When GaBO3 (R-3c) is measured, a = 4.566, c = 14.176 Å (100 K, diffraction). When calcite-type GaBO3 is calculated with r²SCAN, the lattice constant a is 4.572 Å and the lattice constant c is 14.20 Å.
We ran DFT-LDA on an isolated sheet of Ge4S2SeTe in Pm, no. 6 (thickness 1 layer) and found that its mean electron effective mass is 0.21 m_e.
We ran WC on the (10-10) surface of w-BN (8.8 Å thick film) (remark: doubtful: it includes the strain energy of another functional's geometry) and found that its surface energy is 2.2 J/m2.
We ran r2SCAN+D3(BJ)-ATM+SOC on the (100) surface of B2Te5 in I4/m, no. 87 (12.0 Å thick film) (remark: doubtful: it includes the strain energy of another functional's geometry) and found that its surface energy is 0.3 J/m2.
When SrCd2Sb2 in P-3m1, no. 164 is calculated with PET-OMat-S (machine-learned potential), the formation energy is -0.5 eV/atom.
We ran SevenNet-0 (machine-learned potential) on a neutral Si monovacancy in FeB-type LaSi (32-atom cell, Si-rich growth conditions) and found that its formation energy is 1.6 eV.
We ran GLLB-SC on ZnSiN2 in P3m1, no. 156 and found that its mean electron effective mass is 0.27 m_e.
We ran r²SCAN on MgNi2Ga in Fm-3m, no. 225 and found that its density of states within about 0.2 eV of the Fermi level is 0.590 states/eV per atom and its mean Fermi velocity is 5.424 10⁵ m/s.
We ran HSE06@PBE on CdZn2S2Se in Imm2 and found that its calculated smallest direct gap is 2.076 eV.
When 1T-SnSSe is calculated with r2SCAN+D3(BJ), the volume is 25 Å³/atom.
We ran PET-OMat-S (machine-learned potential) on InGaS3 in R3c, no. 161 and found that its volume is 21 Å³/atom.
Experiment gives bulk HfO2 (phase not stated) a band gap of 5.8 eV (approximate). When the (100) surface of HfO2 in P42/nmc, no. 137 (8.9 Å thick film) is calculated with PBE0@PBE, the calculated band gap is 5.6 eV.
When the (010) surface of BaSr in Cmmm, no. 65 (6.7 Å thick film) is calculated with revPBE+D3(BJ), the work function is 2.4 eV.
When Ni6CdHg2Pb3 in P-6m2, no. 187 is calculated with GGA-PBE, the formation energy is 0.1 eV/atom.
We ran r²SCAN on a slab model of the (0001) surface of TaMo4 (approximately 14 Å thick, {111} in cubic notation, with niobium replacing the outermost molybdenum) and found that its density of states within about 0.2 eV of the Fermi level is 0.595 states/eV per atom.
When the (010) surface of InGaSb2 in Cm, no. 8 (8.6 Å thick film) is calculated with GGA-PBEsol, the work function is 4.4 eV.